Calculated properties

Tl₃AsSe₂S in Cm, +1.6% uniaxial strain parallel to [001]
functional: GGA-PBEsol
computed smallest direct gap: 0.926 eV

MoW3S8 in Imm2, +0.8% biaxial strain in the (001) plane
functional: optB88-vdW
computed smallest direct gap: 1.570 eV
measured: Mo0.25W0.75S2 (alloy, P63/mmc): band gap 2.27 eV (1 layer, 300 K, scanning tunnelling spectroscopy)

NaSbSeTe, 2D slab, uniaxially strained by -2.4% along a shortest lattice vector
functional: r2SCAN+D3(BJ)
remark: doubtful: the gap is so narrow that the bands may be crossed or inverted
computed smallest direct gap: 0.274 eV

Cd₄SiS₆ in Cc, +5.4% shear, axes [010] and [100]
functional: HSE06+D3(BJ)
computed smallest direct gap: 2.604 eV
measured: unstrained Cd4SiS6 (monoclinic, Cc): band gap 2.75 eV

cadmium monosulfide (CdS) in P6₃/mmc, under an applied pressure of 3 GPa
functional: GGA-PBE
computed smallest direct gap: 0.689 eV
measured: CdS (P63mc) at ambient pressure: band gap 2.4 eV (bulk)

zinc(II) chloride (ZnCl₂) in Pnnm
functional: rSCAN
computed smallest direct gap: 3.998 eV

ordered Al₀.₆₂₅Ga₀.₃₇₅Te₀.₅Se₀.₅, 2D slab
functional: HSE06@PBE
computed smallest direct gap: 1.921 eV

CsRbSnBr3I3 in C2
functional: HSE06@PBE
computed smallest direct gap: 1.383 eV

ordered K₀.₅Na₀.₅MgAs in P4mm, +3% (100) biaxial strain
functional: HSE03
computed smallest direct gap: 1.258 eV

ordered Sn₁.₅Ge₀.₅SiN₄ in Pm, +1.5% uniaxial strain parallel to [010]
functional: GGA-PBE
computed smallest direct gap: 1.057 eV

orthorhombic zinc germanium dinitride in Pna2₁, +1.5% (001) biaxial strain
functional: r²SCAN
computed smallest direct gap: 2.092 eV
measured: unstrained ZnGeN2 (Pna21): band gap 3.42 eV (powder)

BaPbO₂ in Pma2, +2% uniaxial strain parallel to [100]
functional: HSE06@PBE
computed smallest direct gap: 2.442 eV

AgBiF₄ in Cmmm
functional: GGA-PBEsol
computed smallest direct gap: 1.541 eV

BaSnZr₂O₆ in P4/mmm
functional: GGA-PBE
computed smallest direct gap: 3.111 eV

ScCu2InO4 in P-3m1, +2% uniaxial strain along [1-100]
functional: PW91
computed smallest direct gap: 0.944 eV

ordered MgS₀.₅Te₀.₅ in P3m1
functional: PBEsol0
computed smallest direct gap: 2.916 eV